DFT results

* Mn₂RuAl₂Ga in I4mm: r²SCAN total magnetic moment per atom 1.05 Bohr magnetons per atom
* CuAgCdSnS₄ in I4̄: r²SCAN cell volume per atom 22.8 A^3/atom
* AuGeAs in P3m1: WC density of states N(E) averaged over approximately EF ± 0.2 eV 0.420 states/eV per atom, mean magnitude of the group velocity on the Fermi surface 10.08 10⁵ m/s
* ZnAl in R-3m: HSE (remark: doubtful) mean magnitude of the group velocity on the Fermi surface 13.66 10⁵ m/s
* NiSn in P6₃/mmc: r²SCAN (remark: without LO-TO splitting) ω_max(Γ) 257 1/cm
* Pt₄Pd in R3̄m: GGA-PBEsol lowest zone-center optical phonon frequency (negative if imaginary) 41.68 1/cm
* ScAuOSe in Cmme: HSE average electron effective mass 0.74 m0
* MoGeSi in C2/c: PET-OMat-S (machine-learned potential) cell volume per atom 14.5 A^3/atom
* SrCdO₂ in R3̄m: SevenNet-l3i5 (machine-learned potential) elastic constant C44 34.47 GPa, ν_VRH 0.345, longitudinal sound velocity vl (polycrystalline) 4.679 km s⁻¹, vt (polycrystal) 2.278 km s⁻¹, θD^el 305.6 K
* Sr₂CdO₃ in I4/mmm: GGA-PBEsol compression modulus 100 GPa
* BaLaZn2Sn2 in P-3m1, on the lattice of BaSrZn2Sn2: GGA-PBEsol average nearest-neighbor distance 2.940 Å, mean distance between the lanthanum site and the 12 closest atoms 3.339 Å
* AlSnSeS in Ima2: GGA-PBEsol formation enthalpy -0.66 eV per atom
* Yb6NbO12 in R-3, on the lattice of Y6NbO12: GGA-PBEsol (remark: doubtful: two programs disagree under PBEsol) density of states N(E) averaged over approximately EF ± 0.4 eV 3.412 states/eV per atom
* Zr₂W₃Al in R3̄m: LDA+SOC (remark: doubtful: it includes the strain energy of another functional's geometry) formation enthalpy -0.15 eV per atom
* CsSrSb in P4/nmm: GGA-PBEsol calculated electronic band gap 1.31 eV
* Mo3S5Se in Cm: optB88-vdW density of states N(E) averaged over approximately EF ± 0.2 eV 0.471 states/eV per atom
* HfV₂S₆ in P3̄1m: HSE06+D3(BJ) cell volume per atom 18.4 A^3/atom
* MgZnO₂ in R3m, ε = -4.5% along [112̄0], all other strain components zero: r²SCAN strain energy 17.85 meV/atom, uniaxial stress (tension positive) -10.84 GPa
* Cu₂CdSiO₄ in C2/m: BEEF-vdW average electron effective mass 0.46 m0
* Mg3Hg3S4Te2 in P3m1: MS0 cell volume per atom 27.7 A^3/atom
* K₂MgC₂O₆ in R3̄m: r²SCAN calculated density 2.811 g/cm3, average nearest-neighbor distance 1.627 Å, lattice constant a 5.157 Å, c lattice constant 17.12 Å, mean distance between the potassium site and the 6 closest atoms 2.731 Å; vs observed: density 2.671 g/cm³ (single crystal), a = 5.155, c = 17.31 Å (298 K, synchrotron powder XRD)
* Ba₂Au₄ZnGaIn₂ in C222: HSE cell volume per atom 25.1 A^3/atom
* Zr3Au6Fe2Co in C2/m: BEEF-vdW density of states N(E) averaged over approximately EF ± 0.4 eV 0.772 states/eV per atom
* RuSn₂ in I4/mcm: GGA-PBEsol density of states N(E) averaged over approximately EF ± 0.2 eV 0.639 states/eV per atom, polarization-averaged intraband plasma energy 5.425 eV, free-carrier plasma energy in the ab plane 5.804 eV, c-axis Drude plasma frequency 4.576 eV, ρ × λ (directional average) 10.64 10⁻¹⁶ Ω m², in-plane ρ0 × λ (⊥ c) 9.709 10⁻¹⁶ Ω m²